Experiment gives unstrained CuGaO2 (phase not stated) an optical gap of 3.6 eV (direct absorption edge, at F and L points). 2H-copper gallium oxide (+1.6% biaxial strain parallel to (0001), zero out-of-plane strain) was studied in GLLB-SC, where its theoretical energy gap equals 1.72 eV.
Within DFT-PBEsol, Nb2CP [Pmc21] (at 4.5 GPa) is found to have a theoretical energy gap of 0.00 eV.
When unstrained TaLaN2O (alloy, Imma) is measured, the band gap is 2.0 eV (optical measurement). TaLaN₂O [Fmmm, no. 69] (+2% strain along the [010] axis, no transverse cell relaxation) was studied in HSE06@PBE, where its theoretical minimum vertical band gap equals 1.840 eV.
sarcopside-type Ni3P2O8 [P21/c] was studied in PBE+U, where its largest local spin magnetic moment μ_spin equals 1.810 μB.
Within DFT-r2SCAN, the potassium scandium hafnium oxide KScHf₂O₆ [Amm2, no. 38] (at 2.5 GPa) is found to have a harmonic average of the effective mass of holes over crystal directions of 1.742 m₀.
Within MACE-MPA-0 (machine-learned potential), Mg₃Sb₂P₄ [P4̄3m, no. 215] (under biaxial strain of +2.4% in the (001) plane) is found to have a wavenumber of the lowest-lying optical phonon at the Brillouin zone centre (negative if imaginary) of 88.94 cm^-1.
A 2D sheet of WO₂ (tungsten dioxide) was studied in DFT-PBEsol, where its conduction band minimum below the vacuum level equals 4.91 eV.
Within PBE+D3(BJ), Bi₂Y₂AsCl [P3m1, no. 156] is found to have a cell volume per atom of 28.9 Å³ per atom.
Within DFT-PBE, ordered AlAs₀.₇₅P₀.₂₅ [P4̄3m, no. 215] (remark: without LO-TO splitting) is found to have a highest optical phonon frequency at Γ of 386 cm^-1.
Within PET-OMAD-S (machine-learned potential), Cd₃SeTe₂ [P3m1, no. 156] is found to have a VRH shear modulus G of 14.18 GPa, an aggregate Young's modulus Y (VRH) of 38.37 GPa, an elastic stiffness coefficient c11 of 66.92 GPa, an elastic stiffness coefficient c12 of 33.64 GPa, an elastic stiffness coefficient c13 of 29.99 GPa and an elastic stiffness coefficient c33 of 69.90 GPa.
Within DFT (LDA), BiGaO₂Te [I4mm, no. 107] is found to have an average DOS within approximately ±0.2 eV of the Fermi level of 0.224 states/eV per atom.
Within DFT-PBE, the strontium tin titanium oxide Sr₂SnTiO₆ [Pmm2, no. 25] is found to have a formation energy of -2.64 eV/atom.
Within PET-MAD-S 1.6 (machine-learned potential), spinel zinc gallate is found to have a cell volume per atom of 10.3 Å³ per atom.
As measured, NaCl (NaCl structure, Fm-3m) has a band gap of 8.61 eV. Within GW (G0W0 from PBE), B2 sodium chloride [Pm3̄m, no. 221] is found to have a theoretical energy gap of 6.57 eV.
Within DFT-r2SCAN, ordered Al₀.₅In₀.₅N [Cm, no. 8] (remark: without LO-TO splitting) is found to have a highest optical phonon frequency at Γ of 714 cm^-1.
the nickel copper antimonide Ni₃Cu₃Sb₂ [Pmm2, no. 25] was studied in PET-OMat-S (machine-learned potential), where its wavenumber of the lowest-lying optical phonon at the Brillouin zone centre (negative if imaginary) equals 89.48 cm^-1.
Within PET-MAD-S 1.6 (machine-learned potential), the rubidium copper telluride RbCu₄Te₃ [P4/mmm, no. 123] is found to have a wavenumber of the lowest-lying optical phonon at the Brillouin zone centre (negative if imaginary) of -28.89 cm^-1.
In the lab, unstrained InP (F-43m) shows a band gap of 1.35 eV (300 K). Within PBE0, cubic indium phosphide [F4̄3m, no. 216] (uniaxial strain ε = +1.6% along [001]) is found to have a theoretical minimum vertical band gap of 1.934 eV.
Within DFT-r2SCAN, TcO3 [Pm-3m] is found to have a cell volume per atom of 13.0 Å³ per atom.
Within PET-MAD-S 1.6 (machine-learned potential), CdZn3O4 [Pm] (-1.5% biaxial strain in the (001) plane) is found to have a strain energy of 2.699 meV per atom and an average in-plane normal stress (+ tensile, − compressive) of -2.227 GPa.
Ga₃PAsSb [P3m1, no. 156] (constrained to the In₃PAsSb lattice) was studied in DFT-PBEsol, where its mean nearest-neighbour (NN) spacing equals 2.598 angstrom and its mean distance d_avg of the 4 nearest atoms from the Ga site equals 2.672 angstrom.
Hg2BrI [I4mm] (+3% biaxial strain in the (110) plane, other dimensions held) was studied in PBE0@PBE (remark: doubtful: the k-points may have missed a band edge, or a crossing of bands), where its theoretical minimum vertical band gap equals 3.827 eV.
intermetallic LuYIn₄Ga₂ [Pmm2, no. 25] was studied in SevenNet-0 (machine-learned potential), where its cell volume per atom equals 23.2 Å³ per atom.
Experiment gives CuAu3 (Pm-3m) a volume of 15.76 Å³/atom (diffraction). Within r²SCAN+D4, L12-ordered CuAu₃ is found to have a cell volume per atom of 16.0 Å³ per atom.
Within HSEsol, a 2D sheet of WSeTe is found to have a theoretical energy gap of 1.97 eV.
Within DFT-PBEsol, MgPb2TeO6 [Fm-3m] (+1.5% biaxial strain in the (001) plane, other dimensions held) is found to have a strain energy of 5.273 meV per atom and an average in-plane normal stress (+ tensile, − compressive) of 4.228 GPa.
In the lab, In5Cl9 (R-3c) shows a = 12.343, c = 17.831 Å (diffraction). In5Cl9 [R-3c] was studied in DFT-PBEsol, where its unit-cell parameter a equals 12.24 angstrom, its unit-cell edge length c equals 17.41 angstrom, its ρ_calc equals 3.942 g/cm3, its mean nearest-neighbour (NN) spacing equals 2.651 angstrom, its d_min(Cl–first shell) equals 2.426 angstrom and its longest Cl bond length in the first coordination shell equals 2.647 angstrom.
the lanthanum lutetium scandium oxide LaLuSc₂O₆ [P4/mmm, no. 123] was studied in DFT-r2SCAN, where its effective mass of electrons equals 0.66 m₀.
When unstrained WC (P-6m2) is measured, the volume is 10.38 Å³/atom (300 K, diffraction). Within PET-OMAD-S (machine-learned potential), hexagonal tungsten carbide (under biaxial strain of -1.5% in the (0001) plane) is found to have a cell volume per atom of 10.1 Å³ per atom.
Within DFT-PBE, Li2BaSrH6 [P4/mmm] is found to have a formation energy of -0.51 eV/atom.
Experiment gives Rh (fcc, Fm-3m) a bulk modulus of 280.1 GPa. Within PET-OMAD-S (machine-learned potential), hcp Rh [P63/mmc] is found to have a B0 of 300 GPa.
SnZrSrBaO₆ [P4/nmm, no. 129] was studied in DFT-r2SCAN, where its ΔE vs. F4̄3m order equals -3.999 meV per atom.